Simulation summary

Calculations on BaCu₃O₄ in #65 (under biaxial strain of +3% in the (010) plane, other dimensions fixed) with DFT-r2SCAN yield a maximum local spin moment of 0.569 μ_B, a ΔE vs. the undeformed cell of 16.90 meV atom⁻¹ and an average in-plane stress (σxx + σyy)/2 (tensile > 0) of 5.652 GPa.
Calculations on NaFeI₄ in #82 with DFT-HSE06 yield a maximum local spin moment of 3.947 μ_B.
With r²SCAN+rVV10, we obtain for CdHg₂MnS₄ in #8 (remark: not the ground state) a maximum local spin moment of 4.409 μ_B.
With DFT (LDA), we obtain for Na₂MnGeS₄ in #82 a maximum local spin moment of 4.004 μ_B.
Calculations on Mg₂NiO₃ in #71 (-1.5% strain along the [100] axis, no transverse cell relaxation) with PBEsol+U yield a maximum local spin moment of 1.747 μ_B, a ΔE vs. the undeformed cell of 2.441 meV atom⁻¹ and a uniaxial normal stress (compression negative) of -5.476 GPa.
Experimentally, unstrained Ba2LaRuO6 (P-1) has an ordered moment of 1.96 μB (powder, for Ru, neutron diffraction). With rev-vdW-DF2, we obtain for Ba₂LaRuO₆ in #2 (biaxially strained by +1% in the (100) plane) (remark: not the ground state) a maximum local spin moment of 1.946 μ_B.
With DFT (LDA), we obtain for CoZn3Te4 in P-42m a maximum local spin moment of 2.004 μ_B.
Calculations on Li3UO4 in I4/mmm with DFT-r2SCAN yield a maximum local spin moment of 0.823 μ_B.
Calculations on MgMn2HgTe4 in Pm with rSCAN (remark: not the ground state) yield a maximum local spin moment of 4.435 μ_B.
Calculations on VTe₂ in #187 (biaxially strained by +2% in the (0001) plane) with r²SCAN-L yield a maximum local spin moment of 1.178 μ_B.
With TASK, we obtain for NiPtF₆ in #148 a maximum local spin moment of 1.781 μ_B.
Calculations on FeGa2Te4 in P-42m with DFT-HSE06 (remark: not the ground state) yield a maximum local spin moment of 3.611 μ_B.
With HSE06+D3(BJ), we obtain for VS₂ in #160 a maximum local spin moment of 1.021 μ_B.
With WC, we obtain for Rb₂VF₄ in #139 (under biaxial strain of +1% in the (001) plane, other dimensions fixed) a maximum local spin moment of 2.686 μ_B.
Calculations on Fe₃PdO in #221 (lattice fixed to that of Fe₃PdN) with HSE12 yield a maximum local spin moment of 3.390 μ_B.
With AM05, we obtain for VMoF₆ in #148 (under uniaxial strain of +2.25% in the [11-20] direction) a maximum local spin moment of 2.471 μ_B.
With HSE06+D3(BJ), we obtain for MoVS₂Se₂ in #156 (external pressure of 1 GPa) a maximum local spin moment of 1.054 μ_B.
Calculations on Ba2CeRuO6 in Fm-3m with DFT-r2SCAN (remark: doubtful: differences from other cells or methods may come from unequal k-meshes, smearings or other settings) yield a maximum local spin moment of 1.173 μ_B.
With DFT-HSE06, we obtain for MoTeS₄ in #10 (biaxially strained by +2% in the (100) plane) a maximum local spin moment of 1.901 μ_B.
Calculations on La2InFeO6 in R-3 with WC+U (remark: not the ground state) yield a maximum local spin moment of 4.189 μ_B.
Calculations on NaFeO6Cl in P312 with PBE0 yield a maximum local spin moment of 1.808 μ_B.
When LiFeO2 (tetragonal, I41/amd) is measured, the ordered moment is 4.5 μB (for Fe, 77 K). Calculations on LiFeO₂ in #12 with DFT-PBEsol yield a maximum local spin moment of 0.953 μ_B.
Calculations on Mn₂SnS₄ in #65 with AM05 yield a maximum local spin moment of 4.159 μ_B.
Calculations on CsTbS₂ in #194 with DFT (LDA) yield a maximum local spin moment of 6.163 μ_B.
Calculations on NiPtBr₆ in #148 with LAK (remark: not the ground state) yield a maximum local spin moment of 1.509 μ_B.
With DFT-r2SCAN, we obtain for Ba₂Er₂O₅ in #12 (biaxially strained by +0.75% in the (010) plane) a maximum local spin moment of 2.927 μ_B.
Calculations on SrRuTeO₆ in #149 (external pressure of 10 GPa) with optB88-vdW yield a maximum local spin moment of 1.445 μ_B.
Calculations on Fr₂MoAgI₆ in #225 with DFT-HSE06 yield a maximum local spin moment of 2.603 μ_B.
With HISS, we obtain for Fe2Zn2OS3 in C222 a maximum local spin moment of 3.547 μ_B.
With MVS, we obtain for AgMnInTe₃ in #1 a maximum local spin moment of 4.326 μ_B.
As measured, CuV2O6 (triclinic, P-1) has an ordered moment of 0.7 μB (for Cu, 0 K, powder neutron diffraction with NMR extrapolation). Calculations on brannerite-type CuV₂O₆ in #12 with PBEsol+SOC yield a maximum local spin moment of 0.572 μ_B and a highest atom-resolved orbital moment mL in absolute value of 0.088 μ_B.
Calculations on MgMnC₂O₆ in #148 (biaxially strained by -1.5% in the (10-10) plane) with r²SCAN+rVV10 yield a maximum local spin moment of 4.441 μ_B.